Relaxed structures from a DFT study of Pt on Mg's site in MgAl2O4 (Fd-3m)

They can include metastable forms and reference structures, such as a clean host or a free molecule. Learned potentials proposed many of the starting structures, and made any amorphous part.

A periodic cell (Al24Mg11O48Pt, net moment 2 μB), relaxed in DD-RSH-CAM with forces of up to 0.11 eV/Å left:
84
Lattice="-8.0847 -4.0424 4.0424 -4.0424 4.0424 8.0847 -4.0424 8.0847 -4.0424" pbc="T T T"
Al -4.065 6.052 -1.995
O -5.971 6.162 -1.889
O -9.857 3.903 -0.247
O -4.169 6.159 -0.085
O -6 7.95 -0.058
Al -2.045 2.026 0.002
Al -8.029 4.034 -0.029
Al -6.069 6.062 0.018
O -3.939 1.908 0.116
O -6.162 4.151 0.12
O -7.958 5.941 0.123
Mg -7.059 1.008 1.012
Pt -11.116 4.94 1.013
Mg -7.092 9.107 1.021
O -3.953 0.109 1.917
O -10.23 1.938 1.898
O -2.159 1.907 1.916
O -7.969 4.152 1.903
O -6.175 5.941 1.923
Al -10.107 0.012 2.022
Al -4.052 2.026 2.026
Al -6.065 4.04 2.03
Al -8.064 6.064 2.031
O -8.205 -0.101 2.125
Al -2.081 -0.007 2.062
O -5.951 2.138 2.143
O -4.161 3.927 2.141
O -8.189 7.984 2.149
O -9.945 6.223 2.183
O -12.377 3.904 2.272
Mg -9.095 3.04 3.035
Mg -5.056 7.075 3.036
Mg -5.071 -1.039 3.055
O -8.245 -1.859 3.883
O -10.004 -0.099 3.923
O -4.164 2.14 3.932
O -5.949 3.925 3.933
O -8.187 6.184 3.941
O -9.979 7.985 3.939
Al -8.085 0.02 4.042
Al -6.065 2.023 4.048
Al -4.04 4.042 4.041
Al -8.084 8.094 4.045
Al -12.157 4.033 4.099
Al -10.097 6.066 4.063
O -6.177 0.119 4.162
O -7.971 1.913 4.158
O -10.225 4.154 4.162
O -12.005 5.94 4.171
O -6.177 8.209 4.157
O -7.961 10.023 4.167
Mg -11.107 9.107 5.036
Mg -11.117 1.009 5.07
Mg -7.073 5.05 5.053
O -3.914 4.157 5.944
O -7.965 0.121 5.95
O -6.172 1.913 5.957
O -12.006 4.152 5.966
O -10.205 5.941 5.952
O -7.971 8.209 5.951
Al -6.057 0.017 6.07
Al -8.081 2.025 6.064
Al -10.096 4.041 6.066
Al -12.111 6.062 6.06
O -12.185 7.95 6.128
O -9.986 2.139 6.177
O -8.193 3.927 6.177
O -14.017 6.161 6.156
O -5.959 6.186 6.169
Mg -9.071 -1.037 7.058
Mg -5.051 3.051 7.078
Mg -9.092 7.075 7.07
O -8.195 2.142 7.965
O -9.988 3.927 7.969
O -12.212 6.16 7.96
Al -10.101 2.026 8.075
Al -8.09 4.044 8.086
Al -14.122 6.051 8.062
O -10.209 0.109 8.176
O -12.011 1.906 8.189
O -6.186 4.158 8.214
Al -10.065 -0.008 10.048
O -10.213 1.905 9.968
Al -12.127 2.024 10.083

A periodic cell (Al24Mg11O48Pt, charge -1, atomic moments summing to 0.9 μB), relaxed in r2SCAN with forces of up to 0.11 eV/Å left:
84
Lattice="-8.0847 -4.0424 4.0424 -4.0424 4.0424 8.0847 -4.0424 8.0847 -4.0424" pbc="T T T"
Al -4.034 6.116 -2.015
Al -6.053 8.082 -2.012
O -5.966 6.164 -1.899
O -9.939 3.928 -0.166
O -4.142 6.172 -0.079
O -5.959 7.99 -0.076
Al -2.086 2.014 -0.048
Al -8.066 4.073 0.001
Al -6.036 6.085 -0.002
O -3.959 1.905 0.1
O -6.148 4.165 0.11
O -7.912 5.971 0.139
Pt -10.982 5.566 0.882
Mg -7.044 1.031 0.998
Mg -7.061 9.131 1.002
O -3.96 0.083 1.932
O -10.202 1.935 1.905
O -2.151 1.909 1.885
O -7.921 4.168 1.921
O -6.12 5.961 1.926
Al -4.043 1.996 2.02
Al -6.034 4.044 2.004
Al -10.052 8.122 2.026
O -8.188 -0.081 2.09
O -5.94 2.148 2.123
O -4.135 3.924 2.109
Al -7.981 6.087 2.067
O -8.145 8.023 2.143
O -12.299 3.888 2.196
O -9.773 6.186 2.318
Mg -9.115 3.096 2.997
Mg -5.04 7.119 3.024
Mg -5.131 -1.085 3.115
O -8.382 -1.933 3.703
O -9.998 -0.093 3.911
O -4.139 2.144 3.916
O -5.931 3.94 3.916
O -9.964 8.015 3.948
Al -8.075 0.023 3.999
Al -6.055 2.058 4.04
Al -4.011 4.033 4.004
Al -12.113 4.064 4.022
O -8.102 6.236 4.004
O -6.149 0.213 4.138
O -7.983 1.95 4.138
Al -10.045 6.084 4.111
Al -8.055 8.127 4.054
O -6.146 8.25 4.14
O -10.188 4.171 4.187
O -11.973 5.978 4.168
O -7.957 10.026 4.153
Mg -7.069 5.022 5.044
Mg -11.108 9.119 5.045
Mg -11.102 1.015 5.051
O -7.943 0.118 5.925
O -3.923 4.154 5.891
Al -8.066 2.036 6.048
O -6.153 1.955 5.968
O -12 4.181 5.955
O -10.191 5.972 5.98
O -7.963 8.247 5.96
Al -10.099 4.046 6.067
Al -12.113 6.09 6.062
O -6.02 6.222 6.086
O -9.978 2.131 6.157
O -8.191 3.932 6.176
O -14.016 6.193 6.156
O -12.206 7.996 6.158
Mg -9.043 -1.058 7.019
Mg -5.008 3.096 7.101
Mg -9.072 7.11 7.067
Al -10.09 2.009 8.05
O -8.192 2.123 7.954
O -9.997 3.927 7.963
O -12.209 6.194 7.968
O -10.185 0.094 8.147
O -12.011 1.91 8.132
Al -8.098 4.023 8.102
Al -14.138 6.111 8.085
O -6.216 4.144 8.186
O -10.221 1.915 9.923
Al -12.159 2.029 9.998
Al -10.087 0.017 10.082
Al -14.149 4.073 10.086
